B2Ta2W [P4/mbm, No. 127] by r²SCAN => enthalpy of formation -0.7 eV per atom
Li24Nb7O32Ru [R3m, No. 160] by r²SCAN => enthalpy of formation -2.5 eV per atom
CsO6SbU [Imma, No. 74] by r²SCAN => enthalpy of formation -2.5 eV per atom
CaCuPd2 [I4/mmm, No. 139] by r²SCAN => enthalpy of formation -0.4 eV per atom
CuPtSn2 [P-3m1, No. 164] by r2SCAN+rVV10 => enthalpy of formation -0.3 eV per atom
As2CoTi6 [P-62m, No. 189] by r²SCAN => enthalpy of formation -0.7 eV per atom
C16Ta8TiTm7 [P-1, No. 2] by r²SCAN => enthalpy of formation -0.7 eV per atom
Bi4SiTe7 [P-3m1] by r2SCAN+D4 => enthalpy of formation -0.2 eV per atom
wurtzite OZn by B3LYP => enthalpy of formation -1.7 eV per atom [lab value: formation enthalpy -350.5 kJ/mol (wurtzite, 298.15 K)]
Bi16O48Sr7Y [P-31m, No. 162] by HSE06 => enthalpy of formation -1.3 eV per atom
C8NbV7 [Fm-3m, No. 225], NM calculation by r²SCAN => enthalpy of formation -0.5 eV per atom
PdAg40Au15 [P1] by r²SCAN => enthalpy of formation -0.1 eV per atom
AgCu2AsTe4 [I-42m] by r2SCANh => enthalpy of formation -0.1 eV per atom
LiCuIn2Se4 [I-4] by r²SCAN => enthalpy of formation -0.8 eV per atom
BeO3Zn2 [Cmc21, No. 36] by HSE06 => enthalpy of formation -2.0 eV per atom
O3W [R3c, No. 161] by r2SCAN+rVV10 => enthalpy of formation -2.3 eV per atom [lab value: O3W (P21/c): formation enthalpy -842.9 kJ/mol]
NZr2 [I41/amd, No. 141] by r²SCAN => enthalpy of formation -1.4 eV per atom
Y3SnTe2 [C2/c] by r2SCAN+rVV10 => enthalpy of formation -1.4 eV per atom
ordered KTe0.5S1.5 [P-3, No. 147] by r2SCAN+rVV10 => enthalpy of formation -0.9 eV per atom
normal spinel Ga2MgO4 by r2SCAN+rVV10 => enthalpy of formation -2.4 eV per atom
wurtzite BeO by r²SCAN => enthalpy of formation -3.0 eV per atom [lab value: formation enthalpy -610 kJ/mol (298 K)]
SnIrSe [Pbca] by r²SCAN => enthalpy of formation -0.4 eV per atom
HgNa2SiTe4 [C2, No. 5] by r2SCAN+rVV10 => enthalpy of formation -0.5 eV per atom
Sb2SnTe4 [R-3m, No. 166] by HSE06+D3 => enthalpy of formation -0.2 eV per atom [lab value: formation enthalpy -140.4 kJ/mol (298 K, EMF)]